Calculated properties

| compound | space group | system | theory | remark | result | expt. |
|---|---|---|---|---|---|---|
| TiIrZnGa | No. 216 | - | GGA-PBEsol | - | volume 14.2 Å³ per atom | - |
| BaCoO8Te2 | C2/m | (100) surface, 4.2 Å film | r²SCAN | - | surface energy 0.72 J/m² | - |
| CdBr2 | P63mc | sheet, 2 layers | GW (G₀W₀@r²SCAN) | - | theoretical smallest direct gap 5.460 eV | bulk CdBr2 (R-3m): band gap = 4.5 eV |
| CaIr<sub>2</sub>SiGe(100) | No. 129 | 8.3 Å thick film | r²SCAN+D3(BJ)-ATM | - | surface energy 1.59 J/m² | - |
| Si<sub>4</sub>C<sub>3</sub>Ge | No. 31 | neutral Si vacancy (next to 3 C), 32-site supercell | r²SCAN | doubtful: the result may have an error that comes from the set-up or the analysis | mean outward shift of the defect site's first shell of neighbours 0.031 Å | - |
| CaN2Sn | I-42d | neutral nitrogen vacancy (V_N), 32-atom cell | HSE06 | - | theoretical widest gap near the Fermi level 1.697 eV; theoretical gap between filled and empty levels 0.000 eV | undoped CaN2Sn (R-3m): band gap = 2.3 eV (UV-vis diffuse reflectance) |
| LaRhGe | No. 109 | - | r²SCAN+D3(BJ)-ATM+SOC | doubtful: it includes the strain energy of another functional's geometry | energy of formation -0.97 eV per atom | - |
| TiCo<sub>4</sub>Al<sub>5</sub> | No. 123 | - | HSE06 | - | density of states within about 0.4 eV of the Fermi level 0.247 states/eV per atom | - |
| Ba | - | (0001)-oriented film, approximately 14 Å thick, with Ca on the outermost Ba sites | HSE06 | - | theoretical band gap 0.00 eV | - |
| InAlBP<sub>3</sub>(11-20) | No. 156 | 7.4 Å thick film | GW (G₀W₀@r²SCAN) | - | theoretical band gap 2.02 eV | - |
| SrPdAu<sub>4</sub> | No. 187 | - | r²SCAN | doubtful | density of states within about 0.4 eV of the Fermi level 0.254 states/eV per atom | - |
| TlF | - | (010)-oriented film, approximately 9 Å thick, with Cs on the outermost Tl sites | GGA-PBEsol | - | mean distance to the nearest neighbour 2.575 Å; height between the outermost atoms 7.089 Å; distance from a replaced site to the nearest atom of the rest of the film 2.754 Å | - |
| Mg<sub>3</sub>YCu<sub>3</sub>(0001) | No. 176 | 10.9 Å thick film | HSE06 | - | density of states within about 0.2 eV of the Fermi level 0.428 states/eV per atom | - |
| ZrO<sub>2</sub>(010) | No. 12 | 11.8 Å thick film | HISS+SOC | - | ionization potential 8.16 eV | - |
| Cs<sub>2</sub>ZnS<sub>2</sub> | No. 72 | neutral O in an interstitial position, 30-atom cell, chemical potentials of the pure elements | r²SCAN+D3(BJ)-ATM | - | defect formation energy -0.95 eV | - |
| Zr<sub>3</sub>Nb<sub>3</sub>C<sub>2</sub>N<sub>4</sub> | No. 99 | neutral Nb antisite on the Zr site (site 1 of 3), 48-site supercell | r²SCAN | - | density of states within about 0.4 eV of the Fermi level 0.365 states/eV per atom | - |